Computed values

Q: What does PBEsol+U give for a vanadium-on-Mg substitution (6-fold site) in dimagnesium titanate (space group No. 91) (on 1 of 8 sublattice sites)?
A: The net spin magnetic moment per cell is 3 Bohr magnetons and the maximum site-projected spin moment is 2.469 Bohr magnetons.

Q: What does HSE give for a (11$\bar{2}$0) slab of BaPtTe (space group No. 194) (6.9 Å slab)?
A: The conduction band minimum below the vacuum level is 2.8 eV.

Task: estimate the r²SCAN result for Ge3Ga2Si31 (space group Fmm2) (middle pair) (remark: doubtful).
Answer: defect pairing energy (negative when pairing is favourable) 0.014 eV

Task: estimate the HSE result for H substituting for O (4-fold site) in high-pressure clinoenstatite (MgSiO3) (space group C2/c) (1 in 24).
Answer: unit-cell edge length a 9.552 Å, b lattice parameter 8.851 Å, c-axis length 5.005 Å and change in average atomic volume 1.152 %

Q: What does r²SCAN give for ordered NbCoSi$_{0.75}$Ge$_{0.25}$ (space group No. 215)?
A: The v$_{t}$ (polycrystal) is 4.021 km s⁻¹ and the Debye temperature Θ$_{D}$ from the average sound velocity is 542.8 K.

Task: estimate the GGA-PBEsol result for the Al$_{Si}$ defect (next to 1 Ge, 4 Mo, 4 Si and 1 W) in W$_{2}$MoGe$_{3}$Si$_{3}$ (space group No. 42) (on 1 of 12 sublattice sites) (remark: doubtful: it relaxed to a cell whose proportions differ from the given one's by over 8%).
Answer: substitution energy E$_{sub}$ 0.2 eV

Task: estimate the GGA-PBEsol result for a (110) slab of TaCu$_{5}$ (space group No. 123) (7.7 Å slab).
Answer: density of states N(E) averaged over approximately E$_{F}$ ± 0.2 eV 0.608 states/eV per atom

Task: estimate the GGA-PBEsol result for K$_{3}$Ag$_{3}$Sb$_{2}$ (space group No. 166).
Answer: directionally averaged hole effective mass (harmonic mean) 0.520 m₀, modulus of rigidity (Hill average) 11.11 GPa, Young's modulus (Voigt–Reuss–Hill average) 28.57 GPa, stiffness matrix element C11 40.05 GPa, stiffness matrix element C12 12.95 GPa and stiffness matrix element C13 13.28 GPa

Task: estimate the HSE12+SOC result for a (11$\bar{2}$0) slab of ordered GeS$_{0.4}$Se$_{0.4}$Te$_{0.2}$ (space group No. 160) (5.9 Å slab).
Answer: calculated smallest valence-to-conduction band gap at the same k-point 1.517 eV

Task: estimate the r²SCAN result for Mn$_{2}$Pd$_{3}$AgAu$_{5}$ (space group No. 8).
Answer: net magnetization 0.8 μB/atom

Q: What does HSE give for Ga$_{4}$SnSb$_{2}$Te (space group No. 121)?
A: The calculated max. energy gap near E$_{F}$ is 0.666 eV and the calculated HOMO-LUMO gap is 0.666 eV.

Q: What does GGA-PBEsol give for Pb$_{4}$SnZnTe$_{6}$ (space group No. 1)?
A: The unit-cell edge length a is 4.479 Å, the b lattice parameter is 9.134 Å and the c-axis length is 9.936 Å.

Q: What does HSE give for a (110) film of BaSrIn (about 14 Å thick)?
A: The E$_{vac}$ − E$_{F}$ is 2.7 eV.

Task: estimate the OFR2 result for the V$_{Ag}^{×}$ defect in Mg$_{2}$Au$_{9}$Ag (space group No. 123) (calculated in a cell of 48 atoms).
Answer: density of states N(E) averaged over approximately E$_{F}$ ± 0.4 eV 0.300 states/eV per atom

Q: What does GGA-PBEsol give for a (110)-cut slab of CaScZnGa (thickness ≈ 7 Å, Mg substituted for the outermost Ca)?
A: The nearest-neighbor distance averaged over all atoms is 2.878 Å, the vertical height h between the lowest and highest atoms is 4.853 Å and the shortest interatomic distance between a substituted site and the remainder of the film is 2.840 Å.

Q: What does GGA-PBEsol give for the (010) surface of Ge3SSeTe (space group Cm) (4.0 Å film)?
A: The nearest-neighbor distance averaged over all atoms is 2.532 Å, the distance between the top and bottom atomic planes of the slab is 2.296 Å and the closest atom–atom distance is 2.412 Å.

Q: What does GGA-PBEsol give for ScCuAgAl3 (space group P63/mmc)?
A: The volume per atom is 17 Å³/atom.

Task: estimate the PET-OMat-S (machine-learned potential) result for ordered In$_{0.5}$Al$_{0.5}$S (space group No. 5) (remark: doubtful: it relaxed to a cell whose proportions differ from the given one's by over 8%).
Answer: formation energy per atom -0.8 eV atom⁻¹

Q: What does v2-sregTM give for a (11$\bar{2}$0) slab of LaAu$_{2}$ZnAl$_{2}$ (space group No. 164) (8.8 Å slab)?
A: The E$_{vac}$ − E$_{F}$ is 4.0 eV.

Q: What does r²SCAN give for Mg$_{2}$Ga (space group No. 189)?
A: The volume per atom is 20 Å³/atom.
In the lab, Mg2Ga (P-62c) shows a volume of 20.15 Å³/atom (diffraction).

Q: What does HISS give for ordered Cs$_{0.5}$Rb$_{0.5}$ScS$_{2}$ (space group No. 6)?
A: The calculated E$_{gap}$ is 3.3 eV.

Task: estimate the r²SCAN+SOC result for the (001) surface of TaPd3 (space group Pmmn) (4.8 Å film).
Answer: E$_{vac}$ − E$_{F}$ 4.9 eV

Q: What does r²SCAN give for the F$_{i}^{×}$ defect in Na$_{5}$HCl$_{4}$ (space group No. 139) (30 atoms per supercell, pure elements as reference)?
A: The E$_{form}$ is -0.5 eV.

Q: What does HSE give for a (100) slab of RbMgBi (space group No. 129) (7.4 Å slab)?
A: The calculated E$_{gap}$ is 0.8 eV.

Q: What does HSE give for KIBr (space group No. 12)?
A: The average electron effective mass is 0.78 m₀.

Q: What does MS-PBEl give for a (10-10) film of Y3CuAl5 (about 12 Å thick (on the ordered crystal's own axes))?
A: The density of states N(E) averaged over approximately E$_{F}$ ± 0.2 eV is 0.433 states/eV per atom.

Task: estimate the r²SCAN result for the In$_{i}^{×}$ defect in Sr$_{8}$In$_{2}$P (space group No. 2) (calculated in a cell of 33 atoms).
Answer: maximum host-atom displacement 0.163 Å

Task: estimate the HSE result for Ba$_{2}$SrAlO (space group No. 123).
Answer: density of states N(E) averaged over approximately E$_{F}$ ± 0.4 eV 0.509 states/eV per atom, modulus of rigidity (Hill average) 21.80 GPa, Young's modulus (Voigt–Reuss–Hill average) 54.12 GPa, maximum phonon frequency at Γ (simulation cell) 245.3 cm-1, Voigt-Reuss-Hill Poisson ratio ν$_{VRH}$ 0.241 and polycrystalline longitudinal elastic wave velocity v$_{l}$ 3.846 km s⁻¹

Q: What does HISS give for a (11$\bar{2}$0) slab of BaLa$_{2}$Pt (space group No. 166) (4.2 Å slab) (remark: doubtful: it includes the strain energy of another functional's geometry)?
A: The γ$_{surf}$ is 0.7 J/m^2.

Q: What does GGA-PBEsol give for the H$_{i}^{×}$ defect in HfAuAg (space group No. 107) (27 atoms per supercell, pure elements as reference)?
A: The E$_{form}$ is 0.0 eV.

Task: estimate the GGA-PBEsol result for the Rh$_{Sb}^{×}$ defect (site 3 of 3) in La$_{2}$Rh$_{3}$AuSb$_{4}$ (space group No. 115) (30 atoms per supercell, pure elements as reference).
Answer: E$_{form}$ 2.5 eV

Task: estimate the TASK result for the (010) surface of Hf2Co4Ga3 (space group C2/m) (6.4 Å film) (remark: doubtful).
Answer: maximum site-projected spin moment 1.179 Bohr magnetons